| formula | symmetry | case | functional | remark | formation energy from the elements [eV per atom] | lab value |
|---|---|---|---|---|---|---|
| hexagonal GaHf₄N₃ | P6₃/mmc | - | PBEsol | - | -1.64 | - |
| tetragonal AgCuSi₄Zr₂ | P-4m2 | - | PET-OMat-S (machine-learned potential) | - | -0.42 | - |
| tetragonal La₃N₃O₄Ti₂ | I-4m2 | - | r2SCAN | - | -2.78 | - |
| orthorhombic CsInOS | Pmm2 | - | MACE-MPA-0 (machine-learned potential) | - | -1.08 | - |
| tetragonal ordered Ta₀.₅Nb₀.₅Ru | P4/mmm | - | LDA | doubtful: it includes the strain energy of another functional's geometry | -0.23 | - |
| orthorhombic Ga₂In₆STe₇ | Amm2 | - | r2SCAN | - | -0.39 | - |
| γ-GaSe | R3m | - | MACE-MPA-0 (machine-learned potential) | doubtful: it includes the strain energy of another functional's geometry | -0.60 | GaSe (P-6m2): formation enthalpy = -159 kJ/mol (298 K) |
| Mo5Ge3 | I4/mcm | - | PET-OMAD-S (machine-learned potential) | - | -0.18 | - |
| L10 NiPt | - | spin-polarized, FM | r2SCAN | doubtful: it includes the strain energy of another functional's geometry | -0.13 | Pt0.5Ni0.5 (alloy, Fm-3m): formation enthalpy = -9.264 kJ/mol (298 K, solid solution, from solid Pt and Ni) |
| tetragonal CdMg₂O₄Zn | P4/mmm | - | LDA | - | -2.17 | - |
| monoclinic Co₂NiPt₅Si₈ | Cm | - | PBEsol | - | -0.72 | - |
| Au6AsPO8 | P23 | - | vdW-DF | - | -0.49 | - |
| monoclinic CoGeHfSi | Pm | - | PBE | doubtful: it includes the strain energy of another functional's geometry | -0.34 | - |
| tetragonal BaO₆PbTi₂ | P4/mmm | - | PBEsol | - | -2.83 | - |
| orthorhombic Au₄CoIn₂Sn | Pmm2 | - | PBEsol | - | 0.03 | - |
| trigonal CCr₃N₃Ru | P3m1 | - | SevenNet-l3i5 (machine-learned potential) | - | -0.22 | - |